Pb3ZrTi2O9 [P4mm], -1.2% isotropic strain within the (100) plane by SevenNet-0 (machine-learned potential) → volume 14.0 Å³ per atom
Cu2PbO2 [C2/c] by PET-MAD-S 1.6 (machine-learned potential) → volume 14.9 Å³ per atom [observed: volume = 15.08 Å³/atom (diffraction)]
PdTe2 [Pa-3] by rev-vdW-DF2 → volume 24.5 Å³ per atom [observed: PdTe2 (P-3m1): volume = 23.90 Å³/atom (113 K, diffraction)]
RuO2 [P42/mnm] by PET-MAD-S 1.6 (machine-learned potential) → volume 10.4 Å³ per atom [observed: volume = 10.45 Å³/atom (diffraction)]
D022 NbAl3 by PBE → volume 16.0 Å³ per atom
ordered Mg0.75Zn0.25O [Pm-3m], P = 5 GPa by rigid-ion Morse (force field) → volume 9.2 Å³ per atom
KGaSe2 [I-42d] by RPBE → volume 32.3 Å³ per atom
Nb3VWC5 [R3m] by PBEsol → volume 10.4 Å³ per atom
Sn2Ge5Si5 [Pm] by PBE → volume 24.4 Å³ per atom
VTi2C2N [P-3m1] by PET-OMAD-S (machine-learned potential) → volume 9.3 Å³ per atom
ordered In0.75Ga0.25P [P-43m] by PET-OMAD-S (machine-learned potential) → volume 24.0 Å³ per atom
PbZnS2 [R-3m] by PBE → volume 21.4 Å³ per atom
half-Heusler TiCoSb, -2% isotropic strain within the (111) plane by PET-OMAD-S (machine-learned potential) → volume 16.0 Å³ per atom
NiAuAgPb [R-3m], P = 5 GPa by PET-OMat-S (machine-learned potential) → volume 17.4 Å³ per atom
PbBi [P4/mmm], -1% isotropic strain within the (110) plane by PBEsol → volume 30.3 Å³ per atom
ordered In0.5Ga0.5Se [R3m] by SevenNet-0+D3(BJ) (machine-learned potential) → volume 27.2 Å³ per atom